Simulation summary

[HSE06] W3N (P6322): volume = 13.1 Å3/atom
[GFN1-xTB (tight binding)] ordered MoS1.75Te0.25 (R3m): volume = 18.7 Å3/atom
[HSE06] AlNb2C2 (Immm): volume = 12.2 Å3/atom
[LDA] Al3CuNiIr (P4mm): volume = 12.3 Å3/atom
[PET-MAD-S 1.6 (machine-learned potential)] BiPb2Cd2As3 (C2): volume = 32.0 Å3/atom
[r²SCAN+D3(BJ)-ATM] Au2AgNaSe2 (C2/m): volume = 25.6 Å3/atom
[r²SCAN] TiBi2ZnO6 (R3): volume = 12.8 Å3/atom
[PBEsol] SrLaNi2Sb2 (P-3m1): volume = 23.8 Å3/atom
[HSE06+D3] Ba2SCl2 (P-3m1): volume = 32.3 Å3/atom
[PBEsol] MgBaSbF (P4/nmm): volume = 25.2 Å3/atom
[PBEsol] ordered Hg0.75Cd0.25Se0.25Te0.75 (Pmm2): volume = 33.0 Å3/atom
[PBEsol] ordered Hf0.5Ti1.5NbN3 (P312): volume = 10.4 Å3/atom
[LDA] A15 V3Ge (Pm-3n): volume = 12.7 Å3/atom [expt.: volume = 13.69 Å³/atom (diffraction)]
[r²SCAN] HgCu2GeS2Te2 (Fmm2): volume = 24.2 Å3/atom
[PET-MAD-S 1.6 (machine-learned potential)] Cd3Be3Se4Te2 (P3m1): volume = 24.6 Å3/atom
[HSE06] SnAl2Fe3 (P-3m1): volume = 14.5 Å3/atom